| Crystal | Symmetry | lab value | Theory | Remark | E_f [eV per atom] |
|---|---|---|---|---|---|
| orthorhombic cobalt platinum nickel silicide CoPtNi₂Si₅ | Imm2 | - | GGA-PBEsol | - | -0.5 |
| cubic Mg-Ir-Rh-Al compound MgIrRhAl | F4̄3m | - | SOGGA | - | -0.7 |
| tetragonal Rb₂MoBr₅I | I4mm | - | AM05 | doubtful: it includes the strain energy of another functional's geometry | -1.1 |
| monoclinic cesium calcium cadmium sulfide Cs₂CaCd₂S₄ | C2/m | - | DFT-LDA | - | -1.5 |
| cubic cesium lead tribromide | - | - | r²SCAN | - | -1.6 |
| Y6AsP4Bi | C2/m | - | r²SCAN | - | -1.7 |
| AgSe2O5 | C2/c | - | rev-vdW-DF2 | - | -0.7 |
| orthorhombic Au-Ga-Sn compound Au₂GaSn₂ | Cmc2₁ | - | r2SCAN+SOC | - | -0.1 |
| tetragonal dicalcium magnesium disilicate | P4̄2₁m | formation enthalpy = -3866 kJ/mol (molten-borate solution calorimetry) | DFT-LDA | - | -3.4 |
| rhombohedral Mg₇S₅Se₂ | R3̄m | - | r²SCAN | - | -1.6 |
| orthorhombic Co-Cu-Ag compound Co₅CuAg₆ | Cmmm | - | SevenNet-0 (machine-learned potential) | - | 0.4 |
| orthorhombic Pt-Cu-Zn compound Pt₂CuZn | Pmmm | - | PET-OMAD-S (machine-learned potential) | - | -0.4 |
| tetragonal titanium molybdenum silicide Ti₂MoSi₂ | P4/mbm | - | HSE | - | -0.8 |
| tetragonal silver bismuth selenide Ag₃BiSe₄ | I4̄2m | - | vdW-DF3-opt2 | doubtful: it includes the strain energy of another functional's geometry | 0.0 |
| Li4NiPtSe4 | Cm | - | GGA-PBEsol | - | -0.8 |
| cubic Ge₃P₄ | P4̄3m | - | revTPSS | - | 0.0 |
| monoclinic LiC₂Se₂ | C2/m | - | HSE | - | 0.1 |
| monoclinic SiSeS | Pm | - | rev-vdW-DF2 | doubtful: it relaxed to a cell whose proportions differ from the given one's by over 8% | -0.5 |
| tetragonal Ba-Pt-Sn-Bi compound Ba₂Pt₄Sn₃Bi | P4̄m2 | - | DFT-LDA | - | -0.8 |
| orthorhombic ordered Ba₀.₂₅Ca₀.₇₅S | Cmmm | - | MACE-MPA-0 (machine-learned potential) | - | -2.1 |
| tetragonal Mg-Hf-Sc compound Mg₂Hf₂Sc | I4/mmm | - | PET-OMat-S (machine-learned potential) | - | 0.1 |
| trigonal Sn₆GeC₅ | P3m1 | - | PET-OMat-S (machine-learned potential) | - | 0.9 |
| trigonal magnesium mercury zinc telluride MgHg₂Zn₃Te₆ | P3m1 | - | r2SCAN+D3(BJ) | doubtful: it includes the strain energy of another functional's geometry | -0.5 |
| trigonal SrMnSO₆ | P312 | - | SCAN+rVV10 | - | -2.1 |